First-principles data

Within r²SCAN, triclinic Cr1 N33 O15 Zr31 (P1) is found to have a theoretical band gap of 0.77 eV. rhombohedral dilithium molybdate (R$\bar{3}$) was studied in HSE06, where its theoretical band gap equals 6.12 eV. MgZnO2 (P4/mmm) was studied in HSE06, where its ΔH$_{f}$ equals -2.11 eV/atom. Within r²SCAN+rVV10, the rhombohedral Sb2 Si1 Te4 (0001) surface (R$\bar{3}$m) is found to have an E$_{vac}$ − E$_{VBM}$ of 4.82 eV. Within r²SCAN, monoclinic La4 O12 Ti3 (P2$_{1}$/c) is found to have a V/N of 13.2 Å³ per atom. Measurements on La4 O12 Ti3 (R-3) find a volume of 12.33 Å³/atom (diffraction). Within r²SCAN, the (103) surface of CsCa3O (P4/nmm) (remark: perhaps lowered by a distortion) is found to have an E$_{surf}$ of 0.14 J m-2. Within r²SCAN+rVV10, ZnAl4Se3 (Pmn21) is found to have a V/N of 23.9 Å³ per atom. orthorhombic Mo1 O8 Sr5 (Pnnm) was studied in r²SCAN, where its K$_{0}$ equals 98 GPa. Within r²SCAN, orthorhombic Ca2 Ni1 Si3 (Fddd) is found to have a ΔH$_{f}$ of -0.60 eV/atom. orthorhombic Ba2 C1 O4 (Pnma) was studied in r²SCAN, where its ΔH$_{f}$ equals -2.49 eV/atom. Within optB86b-vdW, rhombohedral Ba1 In2 Te2 (R$\bar{3}$m) is found to have a crystallographic density D$_{x}$ of 5.68 g/cm^3 and an energy above the lowest-energy combination of other phases of 29 meV atom⁻¹. Ca2Zn2As2S (R-3m) was studied in HSE06, where its theoretical band gap equals 1.62 eV.